Al2Se2ClBr (space group Pmm2), biaxial ε_∥ = +2.4%, (001) plane by PBE+D3(BJ) (remark: without LO-TO splitting) => maximum zone-center phonon frequency (no LO-TO splitting) 372 1/cm
ordered Cd0.5Zn0.5S (space group P3m1) by GGA-PBEsol (remark: without LO-TO splitting) => maximum zone-center phonon frequency (no LO-TO splitting) 325 1/cm
3R graphite (C), biaxially strained by +1.5% in the (0001) plane, cell otherwise fixed by GFN1-xTB (tight binding) (remark: without LO-TO splitting) => maximum zone-center phonon frequency (no LO-TO splitting) 1406 1/cm; vs measured: unstrained C (diamond, Fd-3m): highest zone-centre phonon = 1332 cm⁻¹ (single crystal, Raman)
CdHg3Te4 (space group P-4m2) by GGA-PBEsol (remark: without LO-TO splitting) => maximum zone-center phonon frequency (no LO-TO splitting) 145 1/cm
HfZrO4 (space group C2/m) by GGA-PBE (remark: without LO-TO splitting) => maximum zone-center phonon frequency (no LO-TO splitting) 748 1/cm
ordered Mg0.75Zn0.25O (space group Pm-3m) by r²SCAN (remark: without LO-TO splitting) => maximum zone-center phonon frequency (no LO-TO splitting) 532 1/cm
Au6CTe (space group P-6m2) by PET-OMat-S (machine-learned potential) (remark: without LO-TO splitting) => maximum zone-center phonon frequency (no LO-TO splitting) 507 1/cm
NaHgSb (space group P63/mmc) by GGA-PBE (remark: without LO-TO splitting) => maximum zone-center phonon frequency (no LO-TO splitting) 131 1/cm
BaPbSn2O6 (space group P4/mmm) by GGA-PBEsol (remark: without LO-TO splitting) => maximum zone-center phonon frequency (no LO-TO splitting) 717 1/cm
Y2ScAlO6 (space group P-6m2) by GGA-PBEsol (remark: without LO-TO splitting) => maximum zone-center phonon frequency (no LO-TO splitting) 825 1/cm
GaIn2AlO6 (space group R3) by GGA-PBEsol (remark: without LO-TO splitting) => maximum zone-center phonon frequency (no LO-TO splitting) 650 1/cm
CdI2, sheet, -3% biaxial strain in its plane by GGA-PBEsol (remark: without LO-TO splitting) => maximum zone-center phonon frequency (no LO-TO splitting) 157 1/cm
Ni4Cd3Ge3 (space group P2/m) by PET-OMat-S (machine-learned potential) (remark: without LO-TO splitting) => maximum zone-center phonon frequency (no LO-TO splitting) 289 1/cm
Bi3GaBr3 (space group Pm-3m) by PET-OMat-S (machine-learned potential) (remark: without LO-TO splitting) => maximum zone-center phonon frequency (no LO-TO splitting) 103 1/cm
ZrNb3O8 (space group C222) by MACE-MPA-0 (machine-learned potential) (remark: without LO-TO splitting) => maximum zone-center phonon frequency (no LO-TO splitting) 571 1/cm
SbAl2PAs2 (space group Cm) by PET-OMat-S (machine-learned potential) (remark: without LO-TO splitting) => maximum zone-center phonon frequency (no LO-TO splitting) 441 1/cm
stishovite (SiO2) (space group P42/mnm), -1.2% axial strain in the [110] direction by r²SCAN (remark: without LO-TO splitting) => maximum zone-center phonon frequency (no LO-TO splitting) 972 1/cm; vs measured: unstrained SiO2 (rutile (stishovite), P42/mnm): highest zone-centre phonon = 967 cm⁻¹ (Raman scattering)
InTe (space group C2/m) by PET-MAD-S 1.6+D3(BJ) (machine-learned potential) (remark: doubtful: it relaxed to a cell whose proportions differ from the given one's by over 8%; without LO-TO splitting) => maximum zone-center phonon frequency (no LO-TO splitting) 202 1/cm
tetragonal GeS2 (space group I-42d) by GGA-PBE (remark: without LO-TO splitting) => maximum zone-center phonon frequency (no LO-TO splitting) 385 1/cm
2H-SiC (space group P63mc), +1.5% biaxial strain in the (0001) plane by PET-OMat-S (machine-learned potential) (remark: without LO-TO splitting) => maximum zone-center phonon frequency (no LO-TO splitting) 792 1/cm; vs measured: unstrained SiC (3C (zinc blende), F-43m): highest zone-centre phonon = 797.5 cm⁻¹ (292 K, FTIR reflectance)
YScAl2N4 (space group C2/m) by PET-OMAD-S (machine-learned potential) (remark: without LO-TO splitting) => maximum zone-center phonon frequency (no LO-TO splitting) 667 1/cm
Ge2Bi2SeTe4 (space group Cm) by MACE-MPA-0 (machine-learned potential) (remark: without LO-TO splitting) => maximum zone-center phonon frequency (no LO-TO splitting) 161 1/cm
ordered Zr0.25Ti0.75Si (space group Pm) by PET-OMAD-S (machine-learned potential) (remark: without LO-TO splitting) => maximum zone-center phonon frequency (no LO-TO splitting) 443 1/cm
GaAlAsSb (space group R3m), shear strain of +1.5% between the [1-100] and [11-20] directions by SevenNet-l3i5+D3(BJ) (machine-learned potential) (remark: without LO-TO splitting) => maximum zone-center phonon frequency (no LO-TO splitting) 312 1/cm